Computed values

Crystal & Space group & Case & Functional & Remark & Result & lab value \\
\hline
BaSrNBr & R3m, no. 160 & - & r²SCAN & - & computed electronic band gap 2.1 eV & - \\
intermetallic Ti2Ga & Immm, no. 71 & - & PBEsol+SOC & doubtful: it includes the strain energy of another functional's geometry & ΔH_f -0.4 eV per atom & Ti2Ga (P63/mmc): formation enthalpy -117 kJ/mol (powder, 298 K, direct synthesis calorimetry) \\
Ga7P2AsSb4 & R3m, no. 160 & - & r²SCAN & doubtful & lattice contribution to the c-axis thermal conductivity at 300 K 15.53 W/(m K) & - \\
YRuCu & Imma & +2% biaxial strain in the (001) plane, other dimensions held & r²SCAN & without LO-TO splitting & ω_max(Γ) 227 cm⁻¹ & - \\
HT-TiPtGe & Pnma, no. 62 & - & BLYP & - & density of states N(E) averaged over approximately E_F ± 0.4 eV 0.487 states/eV per atom & - \\
titanium tungsten vanadium carbide (TiWVC3) & P3m1, no. 156 & - & HSE12s & without LO-TO splitting & ω_max(Γ) 719 cm⁻¹ & - \\
cubic BaF2 & - & biaxial ε_∥ = +0.8%, (110) plane & GW (G0W0 from r2SCAN) & - & computed minimum direct band gap 9.901 eV & unstrained BaF2 (fluorite, Fm-3m): smallest direct gap 11.0 eV (single crystal, Γ15-Γ1 interband transition, above exciton peak, reflection spectra) \\
tungsten sulfide (WS) & P-6m2, no. 187 & - & HSE & - & density of states N(E) averaged over approximately E_F ± 0.2 eV 0.673 states/eV per atom; average v_F 7.142 10⁵ m/s & - \\